hybrid DFT (HSE06) run on Na2ZnSnSe2S2 in C2 finished: calculated bandgap = 2.13 eV
r²SCAN-L run on Ba2PtO4 in Pbam finished: calculated bandgap = 0.72 eV
revTPSS run on MgYScPt2 in I-4m2, +1.5% biaxial strain in the (001) plane finished: calculated bandgap = 0.00 eV
hybrid DFT (HSE06) run on CsClF in I4/mmm finished: calculated bandgap = 4.75 eV
HSE12 run on lutetium(III) selenide (Lu2Se3) in C2/c finished: calculated bandgap = 2.38 eV
PBEsol+U run on MgCd2HgSe4 in Pmm2 finished: calculated bandgap = 0.45 eV
hybrid DFT (HSE06) run on ZrWS3Se in P3m1 finished: calculated bandgap = 0.00 eV
OFR2 run on In3Au4Sn in Im-3m finished: calculated bandgap = 0.00 eV
DFT (LDA) run on GeSn in P-6m2, on the lattice of SiSn finished: calculated bandgap = 0.00 eV
AM05 run on beta-mercuric sulfide in F-43m finished: calculated bandgap = 0.00 eV; vs expt.: HgS (F-43m): optical gap 0.54 eV (film, absorption edge from transmission and reflection)
hybrid DFT (HSE06) run on SnGe3Se4 in Cm finished: calculated bandgap = 1.50 eV
hybrid DFT (HSE06) run on Pb3SSe2 in C2/c finished: calculated bandgap = 0.72 eV